Calculated properties

WMoS4 (space group P-6m2) (-1.2% biaxial strain in the (0001) plane) was studied in HSE06@PBE, where its calculated bandgap energy equals 1.3 eV. Measurements on unstrained WMoS4 (alloy, P63/mmc) find a band gap of 1.4 eV (photoluminescence at ambient conditions).
Within LDA, B-ditantalum pentoxide is found to have a calculated bandgap energy of 3.1 eV. In the lab, Ta2O5 (phase not stated) shows a band gap of 4.2 eV (300 K).
Within PBEsol, B2 ruthenium monoaluminide (space group Pm3̄m) (+1% (001) biaxial strain) is found to have a calculated bandgap energy of 0.0 eV. Measurements on unstrained RuAl (Pm-3m) find a band gap of 0 eV (metallic, no gap).
Within GW (G0W0@PBE), B3 beryllium monosulfide is found to have a calculated bandgap energy of 4.5 eV. Experimentally, BeS (F-43m) has a band gap of 5.5 eV.
Al₂AsSb (space group P3m1) was studied in PBEsol0, where its calculated bandgap energy equals 1.8 eV.
Within r2SCAN, SrEu intermetallic (space group Cmmm) is found to have a calculated bandgap energy of 0.0 eV.
Within PBE, rocksalt calcium monosulfide (space group Fm3̄m) is found to have a calculated bandgap energy of 2.4 eV. Experiment gives it a band gap of 4.4 eV (indirect).
Within LDA, cadmium mercury telluride (Cd₂HgTe₃) (space group C222₁) is found to have a calculated bandgap energy of 0.0 eV.